Formula; Space group; Case; lab value; Functional; Remark; Result
OSb2Yb4; I4/mmm; U: 7, valence: 2; -; r2SCAN+U, with Yb²⁺ and U = 7 eV; -; r2SCAN+U energy of the highest occupied 4f state -1.3 eV
O3Rb2Sn2; Cmcm; H_i center; -; r2SCAN, against HSE06's band edges; -; "donor depth below Ec 1.14 eV; interstitial hydrogen acceptor energy EA − EV 1.13 eV; energy separation between the deepest defect level and the nearest band edge 1.13 eV"
PdRhSb2; P2_1/m; (0 1 1) face; -; RPBE; relaxed again into space group P-3m1; CH3 adsorption energy (RPBE) 1.05 eV
BaBr2·2H2O; P4/nmm; -; -; r2SCAN; -; r2SCAN electronic dielectric constant 2.82
V2Si2O9; P3m1; -; -; DD-r2SCANH; -; calculated bandgap energy 7.30 eV
Heusler Rh2SnZr; -; (3 3 1) face; -; r2SCAN; -; electron work function 3.60 eV
211 MAX phase AlCTa2; -; -; -; r2SCAN; -; magnetic moment 0.00 Bohr magnetons per atom
ScTe3; P2_1/m; -; -; rev-vdW-DF2; -; V/N 29.3 Å³ per atom
delafossite CuO2Rh; R-3m; -; -; r2SCAN; -; B0 184 GPa
BrClMn; Pmm2; -; -; r2SCAN+rVV10; -; energy gain of the FM state over the most stable alternative spin configuration -78 meV per magnetic atom
B6O13Zn4; I-43m; -; -; r2SCAN; -; magnetic moment 0.00 Bohr magnetons per atom
B2Rh3Sc; P6/mmm; (21-30) face; -; r2SCAN; -; specific surface energy 2.08 J m⁻²
CaLuPd2; Fm-3m; (1 1 0) face; -; r2SCAN; -; electron work function 3.07 eV
HfPoS; Pnma; -; -; r2SCAN; -; magnetic moment 0.00 Bohr magnetons per atom
C3CoN3; Fm-3m; -; -; r2SCAN+rVV10; -; magnetic moment 0.00 Bohr magnetons per atom
Cd2F7K3; Cmc2_1; -; -; r2SCAN+rVV10; -; E_form -2.76 eV atom⁻¹
Cl–Si–CH2–Si–Br surface dimer (ε = +1%); -; -; -; VASP (PBE, half hole); -; Si 2p CLS (right atom) 0.51 eV
AsB4P3; P3m1; -; -; Slack's formula on r2SCAN's elastic constants; -; phonon thermal conductivity at room temperature (Slack model) 140.1 W/mK
Hf2Pb; P4/nmm; (0 0 1) face; -; r2SCAN+rVV10; -; electron work function 4.80 eV
platinum disulfide; P2_1/c; -; PtS2 (P-3m1): band gap 0.7 eV (powder, quoted from Hulliger); HSE06; -; calculated bandgap energy 2.42 eV
Cu2Li2P3Y2; P-3m1; (0001) face; -; r2SCAN; -; electron work function 1.66 eV
LiO4RbTl2; R3m; -; -; r2SCAN; -; V/N 14.9 Å³ per atom
Si: silicon with 3 H added and 1 Si removed, in charge state +1, structure 982193; -; -; -; our DFT code (PBEsol); -; E − E_start -2.23 eV
monoclinic GaAlO3; C2/m; -; GaAlO3 (alloy, R-3c): band gap 6.45 eV (film, XPS energy-loss onset); DD-r2SCANH with spin-orbit coupling; -; calculated bandgap energy 6.79 eV
AlSb, doped with 10^18.5 cm⁻³ Ge, grown at 900 °C with anion share 0; -; -; -; VASP (PBEsol with hybrid band edges); -; "log10 p (cm^-3) 18.49; acceptor ionisation energy 0.0310 eV; solid solubility as log10(atoms/cm³) 20.16; supersaturation (μ − μ_sat) -0.576 eV"
HfO2: monoclinic HfO2 with 2 N and 1 Si added, and 1 Hf and 1 O removed, structure ef8a0e; -; -; -; our DFT code (PBEsol); -; E − E_start -0.37 eV
CeOSe; P4/nmm; -; -; the Hubbard-I limit (on PBEsol, with multiplets scaled to measurement); -; "f-ion valence in the Hubbard-I approximation 3; energy to transfer an electron from the valence band to the f shell (Hubbard-I) 6.3 eV"
AuFO; P2_1/c; -; -; HSE06; -; calculated bandgap energy 2.44 eV
Mo2O5Cl2; P-1; -; -; r2SCAN+U+rVV10; -; magnetic moment 0.00 Bohr magnetons per atom
surface made up of NC–Si–O–Si–H dimer units; -; -; -; VASP (PBE, half hole); -; Si 2p CLS (right atom) 0.89 eV
AtBa2CuO2; Pmmn; -; -; r2SCAN+rVV10; -; V/N 29.9 Å³ per atom
ErCu2Si2; I4/mmm; -; -; PBE; 4f moments left out; magnetic moment 0.00 Bohr magnetons per atom